DFT results

compound	space group	case	experiment	theory	remark	vacuum work function [eV]
hexagonal Pd2Si	P-62m	(10-10) slab, outer planes as cut: Pd/Si/Pd/Pd2Si at depths of 0.0/0.3/0.7/2.2 Å	Pd2Si (P-62m): work function 5.1 eV (approximate mid-value of reported values)	rev-vdW-DF2	not checked against measurements	5.0
Cu(100) surface alloy with 25 at.% Ir in the outermost layer	-	-	-	PBEsol	the added element's arrangement is assumed	5.1
CoSi2	-	(331) slab, structure: fluorite (C1), reconstruction: none, vicinal to: (111), terrace termination: full Si-Co-Si layer, edge termination: lowest in PBEsol energy at mid-range μ, least coordinated atom: Co (CN 6), composition: stoichiometric	-	r2SCAN+rVV10 on rescaled PBEsol geometries	not checked against measurements	5.0
tetragonal ZrAl3	I4/mmm	(110) slab, outer planes as cut: Al4/Al2Zr2/Al4/Al2Zr2 at depths of 0.0/1.4/2.8/4.3 Å, axes: 4.0 × 4.0 × 17.3 Å	ZrAl3 (phase not stated): work function 3.31 eV (1400 K, approximate)	r2SCAN+rVV10//rev-vdW-DF2	not checked against measurements	4.2
cubic NiAl	Pm-3m	(4 4 -1)-oriented surface, unreconstructed vicinal with (110) terraces, next-to-lowest-energy edge termination in PBEsol with chemical potentials halfway between their limits, least coordinated site 7-coordinate Ni, 0.5 Al missing per repeat compared with bulk and terraces	-	r2SCAN+rVV10 on rescaled PBEsol geometries	not checked against measurements	4.8
clean β-Mo2N(001) surface	-	-	-	r2SCAN on r2SCAN+rVV10 geometries	-	3.7
Ru	P63/mmc	(0001) surface	Ru (hcp, P63/mmc): work function 5.4 eV (single crystal, (0001) face)	optB88-vdW//rev-vdW-DF2	not checked against measurements	5.3
Nb	Im-3m	(110) surface, 16.4 Å slab, relaxed in the 1×1 cell, cut between atomic planes 2.34 Å apart	work function 4.63 eV ((110) face)	r²SCAN	-	4.6
orthorhombic NiSi	Pnma	(100) slab, outer planes as cut: Si/Ni/Ni/Si at depths of 0.0/0.9/1.0/1.9 Å, axes: 5.2 × 3.4 × 5.6 Å	NiSi (Pnma): work function 4.84 eV	rev-vdW-DF2	not checked against measurements	5.0
orthorhombic Rh2Si	Pnma	(012) slab, outer planes as cut: Rh/Rh/Rh/Rh at depths of 0.0/0.1/0.7/0.8 Å, axes: 5.5 × 3.9 × 7.4 Å	-	RPBE//rev-vdW-DF2	not checked against measurements	4.5
MoSi2	-	(2 2 -1) surface, C11b structure, unreconstructed, vicinal to (110), third lowest-energy edge termination in PBEsol at midway chemical potentials, whose least coordinated atom is Mo with 5 neighbours, with 1 fewer Si atom per period than the crystal and its terraces would have	-	PBEsol	not checked against measurements	4.0
cubic PtAl2	Fm-3m	(331) slab, outer planes as cut: Al/Al/Pt/Al at depths of 0.0/0.7/1.0/1.4 Å	-	optB88-vdW//rev-vdW-DF2	not checked against measurements; the surface reconstructs far from this termination	4.3
cubic RuAl	Pm-3m	(5 5 -1)-oriented surface, unreconstructed vicinal with (110) terraces, next-to-lowest-energy edge termination in PBEsol with chemical potentials halfway between their limits, least coordinated site 7-coordinate Ru, 0.5 Al missing per repeat compared with bulk and terraces	-	LDA on rescaled PBEsol geometries	not checked against measurements	5.0
tetragonal WSi2	I4/mmm	(100) slab, axes: 3.2 × 3.2 × 7.9 Å	WSi2 (I4/mmm): work function 4.62 eV	r2SCAN+rVV10//rev-vdW-DF2	not checked against measurements	5.1
orthorhombic TiSi2	Fddd	(010) slab, outer planes as cut: Ti/Si/Si/Ti at depths of 0.0/0.7/1.4/2.1 Å, axes: 4.8 × 8.3 × 8.5 Å	TiSi2 (Fddd): work function 3.95 eV	RPBE//rev-vdW-DF2	not checked against measurements	3.1
cubic Ir	Fm-3m	(111) slab, unreconstructed surface	Ir (fcc, Fm-3m): work function 5.76 eV ((111) face, listed as experimental)	r2SCAN+rVV10 on rescaled PBEsol geometries	not checked against measurements	5.6
Al3Sc	Pm-3m	(210) surface, outer planes as cut: AlSc/Al2/AlSc/Al2 at depths of 0.0/0.9/1.8/2.7 Å	-	RPBE//rev-vdW-DF2	not checked against measurements	3.1
cubic CoSi	P213	(110) slab, outer planes as cut: Si/Si/CoSi/Co at depths of 0.0/0.4/1.0/1.6 Å	CoSi (P213): work function 4.87 eV (polycrystal)	rev-vdW-DF2	not checked against measurements	4.9
Co(0001) under 3% of biaxial tension	-	-	-	RPBE	-	4.6
tetragonal Pt2Si	I4/mmm	(103) slab, outer planes as cut: Si/Pt/Pt/Si at depths of 0.0/0.4/1.3/1.8 Å, axes: 4.0 × 4.0 × 6.0 Å	Pt2Si (I4/mmm): work function 5.17 eV (photoemission in ultrahigh vacuum)	rev-vdW-DF2	not checked against measurements	5.0
hexagonal VSi2	P6222	(10-13) slab, outer planes as cut: Si/Si2/V/Si2 at depths of 0.0/0.3/0.6/0.9 Å	VSi2 (P6222): work function 3.2 eV (298 K)	optB88-vdW//rev-vdW-DF2	not checked against measurements	4.9
orthorhombic ZrSi2	Cmcm	(021) slab, outer planes as cut: Si/Si/Si/Zr at depths of 0.0/0.9/1.3/2.0 Å, axes: 3.7 × 14.8 × 3.7 Å	ZrSi2 (Cmcm): work function 3.8 eV (298 K)	rev-vdW-DF2	not checked against measurements; the surface reconstructs far from this termination	4.7
Al(110) surface	-	-	-	r2SCAN+rVV10	-	4.0
tetragonal Al3Ta	I4/mmm	(110) slab, outer planes as cut: Al2/AlTa/Al2/AlTa at depths of 0.0/1.4/2.7/4.1 Å, axes: 3.8 × 3.8 × 8.6 Å	Al3Ta (phase not stated): work function 3 eV (1500 K, approximate)	RPBE//rev-vdW-DF2	not checked against measurements	3.8